Within r2SCAN, of the electrons alone, at long wavelengths, α-sodium aluminum dioxide (R-3m) is found to have a real part of the refractive index of 1.669 and an optical birefringence of 0.056. Experimentally, NaAlO2 (Pna21) has a refractive index of 1.566 (at 589 nm). GaZn4La (P-6m2) was studied in PBEsol, where its mass per unit volume equals 7.33 g cm⁻³ and its D(E_F) equals 0.40 per eV per atom. BaCd2As2 (P-3m1) was studied in r2SCAN+rVV10, where its V/N equals 27.2 Å³ per atom. Within r2SCAN, Ba3Ge4 (Immm) is found to have a theoretical electronic band gap of 0.00 eV. Within r2SCAN+D4, antimony sulfide bromide (SbSBr) (Pnma) is found to have a frequency ω of the phonon with the highest Raman intensity of 121 cm⁻¹, a Raman efficiency of the most intense line above 50 cm⁻¹ of 3432.5 10⁻⁹ per cm and steradian, a differential Raman cross-section per unit volume summed over all non-LO lines above 50 cm⁻¹ of 12827.8 10⁻⁹ per cm and steradian, an integrated intensity of the dominant Raman line normalised to the sum over all lines above 50 cm⁻¹ (LO lines excluded) of 27 % and a highest zone-centre vibrational wavenumber excluding the longitudinal-optical (LO) shift of 328 cm⁻¹. Within r2SCAN+rVV10, for the best-conducting or the mean polarisation, TlTh2Te6 (Immm) (remark: above a zero of ε1 at 1.98 eV that is too damped to count) is found to have a lowest plasmon resonance energy (max-conductivity or avg. polarization) of 14.02 eV. PbZn2As2 (P-3m1) was studied in r2SCAN, where its mass per unit volume equals 7.32 g cm⁻³, its formation energy ΔE_cp relative to the most competing phases equals -15 meV per atom, its cohesive energy equals 2.50 eV per atom and its D(E_F) equals 0.05 per eV per atom. Within r2SCAN, Ga2CaGe2O8 (P-1) is found to have a mass per unit volume of 4.59 g cm⁻³, a formation energy ΔE_cp relative to the most competing phases of 84 meV per atom and a cohesive energy of 5.08 eV per atom. Within r2SCAN+rVV10, KAuTe (Cmcm) is found to have a ΔE_f of -0.69 eV per atom. Within HSE06, PbRuSrH6 (F-43m) is found to have a theoretical electronic band gap of 2.51 eV. Co2NbYGe2Si2 (Immm) was studied in r2SCAN, where its formation energy ΔE_cp relative to the most competing phases equals 28 meV per atom and its D(E_F) equals 0.45 per eV per atom. B11 CuTi was studied in PBEsol, where its ΔE_f equals -0.14 eV per atom. In experiments on it, the formation enthalpy is -19.2 kJ/mol (powder, high-temperature calorimetry). Within r2SCAN, sodium orthophosphate (Na3PO4) (P2_1/m) (remark: without LO-TO splitting) is found to have a highest Γ-point phonon frequency of 1072 cm⁻¹. PtLi3Si (R3m) was studied in r2SCAN, where its mass per unit volume equals 5.89 g cm⁻³, its cohesive energy equals 3.65 eV per atom and its D(E_F) equals 0.164 per eV per atom. BePd2YSi (I4mm) was studied in PBEsol, where its ρ_el-ph (T = 300 K, lowest-resistivity direction) equals 20.66 μΩ cm, its ρ_max/ρ_min over crystal directions equals 1.59, its Ziman resistivity ρ_e-ph at T = 77 K equals 3.82 μΩ cm, its temperature coefficient of resistivity (TCR) due to electron-phonon scattering at 300 K equals 0.385 % per K, its Drude scattering time τ at 300 K equals 10.4 fs and its DFT-PBEsol intraband plasma frequency equals 4.15 eV. Within HSE06, K2SnO3 (Pnma) is found to have a theoretical min. direct gap of 3.94 eV.